Simulation summary

Within TPSS, neutral interstitial H (H$_{\mathrm{i}}$) in L12 Rh$_3$Hf (rhodium-rich, 32 atoms/cell) (remark: doubtful: it includes the strain energy of another functional's geometry) is found to have a formation enthalpy of -0.45 eV.
Within PBE+D3, the (10-10) surface of CaHgSb in P-62m (6.9 Å film) is found to have a workfunction of 3.87 eV.
trigonal ordered Mg$_{0.25}$Zn$_{0.75}$O in #156 was studied in WC, where its theoretical largest energy gap near the Fermi level equals 0.992 eV and its theoretical highest occupied to lowest unoccupied eigenvalue gap equals 0.992 eV. In the lab, Mg0.25Zn0.75O (alloy, wurtzite, P63mc) shows a band gap of 3.8 eV (film, 300 K, optical absorption).
Within LDA, a neutral N-site vacancy (V$_{\mathrm{N}}$) (next to 3 Si) in hexagonal ordered Ge$_{1.5}$Si$_{1.5}$N$_4$ in #174 (periodic cell with 28 atoms) (remark: doubtful) is found to have a total magnetization of the cell of 1 Bohr magnetons.
orthorhombic SnTiZrBa$_3$O$_9$ in #38 was studied in LDA (remark: doubtful: it includes the strain energy of another functional's geometry), where its heat of formation equals -3.26 eV atom⁻¹.
Within rVV10, a sheet of rhombohedral Mn$_2$SbPSe$_6$ in #146 (2-layer) is found to have a cleavage energy E$_{cl}$ of 0.43 J/m^2.
A neutral C-site vacancy (V$_{\mathrm{C}}$) in rhombohedral ordered Ta$_{0.5}$Nb$_{0.5}$C in #166 (periodic cell with 28 atoms) was studied in r2SCAN, where its electronic density of states near the Fermi level (within about 0.4 eV) equals 0.346 states/eV per atom.
a (11$\bar{2}$0)-oriented 2H-CuScO$_2$ surface (thickness t = 6.5 Å) was studied in PBE, where its ionization energy equals 4.47 eV.
a (110)-oriented tetragonal intermetallic FeCo$_4$ surface in #139 (thickness t = 5.2 Å) was studied in MACE-MPA-0 (machine-learned potential), where its E$_{surf}$ equals 2.42 J/m^2.
monoclinic hafnium zirconium molybdenum carbide Hf$_2$ZrMoC$_4$ in #12 was studied in PBE, where its electronic density of states near the Fermi level (within about 0.2 eV) equals 0.358 states/eV per atom.
A neutral O-site vacancy (V$_{\mathrm{O}}$) in cubic Zn$_4$SO$_3$ in #215 (periodic cell with 32 atoms) was studied in PBE, where its average nearest-neighbor outward relaxation at the defect site equals -0.065 Å and its maximum host-atom displacement Δr$_{max}$ equals 0.136 Å.
A W dopant on a Ta site (W$_{\mathrm{Ta}}$) in trigonal zirconium tantalum carbide ZrTa$_2$C$_3$ in #164 (1 out of 8) was studied in PBEsol, where its lattice parameter a equals 3.183 Å, its unit cell dimension c equals 7.807 Å, its average distance from the dopant site to its 6 nearest neighbors equals 2.212 Å and its relative change in volume per atom equals -0.642 %.
Within PET-OMat-S (machine-learned potential), orthorhombic AgCuAs2S2 in No. 31 is found to have a bulk modulus of 56 GPa.
Within HSE06, a neutral As-site vacancy (V$_{\mathrm{As}}$) (site 3 of 5) in triclinic ordered Ga$_{0.6}$Al$_{0.4}$As in #1 (periodic cell with 30 atoms) (remark: doubtful: the cells may differ in a second way, such as a distortion that only some of them made, so their differences needn't come from the stated change) is found to have a theoretical largest energy gap near the Fermi level of 0.542 eV. Experiment gives Ga0.6Al0.4As (alloy, F-43m) a band gap of 1.92 eV (film, 296 K, band-edge photoluminescence peak energy, composition by AES).
A neutral C-site vacancy (V$_{\mathrm{C}}$) in rhombohedral HfTiCN in #160 (periodic cell with 28 atoms) was studied in LAK, where its electronic density of states near the Fermi level (within about 0.4 eV) equals 0.298 states/eV per atom.
P substituting for Ge (site 3 of 6) in SnGe3 in Pmn21 (4.17% P) was studied in r2SCAN, where its lattice parameter a equals 4.207 Å, its unit-cell parameter b equals 13.59 Å, its unit cell dimension c equals 7.205 Å, its average distance from the dopant site to its 4 nearest neighbors equals 2.530 Å and its relative change in volume per atom equals -0.025 %.
Within PBE, hexagonal ordered AgIn$_{0.5}$Ga$_{0.5}$O$_2$ in #187 is found to have a lattice parameter a of 3.182 Å and a unit cell dimension c of 25.34 Å.
Within HSE03, a (11$\bar{2}$0)-oriented trigonal B$_2$PSb surface in #156 (thickness t = 3.5 Å) is found to have a conduction band minimum below the vacuum level of 4.22 eV.
A sheet of hexagonal ordered InTe$_{0.5}$Se$_{0.5}$ in #186 (1 monolayer) was studied in MACE-MPA-0+D3(BJ) (machine-learned potential), where its heat of formation equals -0.30 eV atom⁻¹.
Within PBE, a neutral B vacancy (site 3 of 3) in MoB2 in P63/mmc (48-atom cell) is found to have an electronic density of states near the Fermi level (within about 0.4 eV) of 0.304 states/eV per atom.
a (100)-oriented monoclinic MgSr$_2$B$_2$O$_6$ surface in #12 (thickness t = 7.9 Å) was studied in PBEsol, where its mean distance to the closest neighbouring atom equals 1.652 Å, its film thickness t from the outermost nuclear positions equals 7.678 Å and its shortest nearest-neighbor distance equals 1.346 Å.
Within PBEsol, orthorhombic iron nickel boride Fe$_3$NiB$_4$ in #44 is found to have an average volume per atom of 7.8 A^3/atom.
trigonal ordered Cd$_{0.5}$Hg$_{0.5}$S$_{0.5}$Te$_{0.5}$ in #156 was studied in Stillinger-Weber (force field), where its G$_{VRH}$ equals 20.66 GPa, its Young's modulus (Voigt–Reuss–Hill average) equals 54.62 GPa, its single-crystal elastic constant C11 equals 78.80 GPa, its single-crystal elastic constant C12 equals 39.48 GPa, its single-crystal elastic constant C13 equals 34.36 GPa and its single-crystal elastic constant C33 equals 85.63 GPa.
A sheet of Ga2TeSe was studied in PBE+D3 (remark: doubtful), where its ionization energy equals 5.59 eV.